DFT results

DFT-r2SCAN gives AuFe2Hf3 (P4/mmm) a cell volume per atom of 17.1 A^3/atom.

DFT-r2SCAN predicts that Rb3H2(BH4) (Cmc21) has a cell volume per atom of 19.6 A^3/atom.

DFT-r2SCAN gives CoZrY2 (Pnma) a cell volume per atom of 24.0 A^3/atom.

r2SCAN+U+rVV10 predicts that CuSb2F8 (C2/m) has a cell volume per atom of 15.0 A^3/atom.

DFT-r2SCAN predicts that PdIr4La8 (C2/m) has a cell volume per atom of 31.5 A^3/atom.

DFT-r2SCAN predicts that Al2AuHf2 (C2/m) has a cell volume per atom of 18.6 A^3/atom.

r2SCAN+rVV10 predicts that RbCs2O (C2/m) has a cell volume per atom of 49.6 A^3/atom.

DFT-r2SCAN gives In2Na2TeS6 (C2/m) a cell volume per atom of 23.3 A^3/atom.

r2SCAN+rVV10 gives C9H14O6 (P21) a cell volume per atom of 7.7 A^3/atom.

In the lab, KMnCl3·2H2O (P-1) shows a volume of 16.09 Å³/atom (diffraction). r2SCAN+U gives KMnCl3·2H2O (P-1) a cell volume per atom of 16.0 A^3/atom.

DFT-r2SCAN predicts that Zn5Ni4Mg (P4/mmm) has a cell volume per atom of 12.6 A^3/atom.

DFT-r2SCAN gives CuNa2RbO2 (I4mm) a cell volume per atom of 17.2 A^3/atom.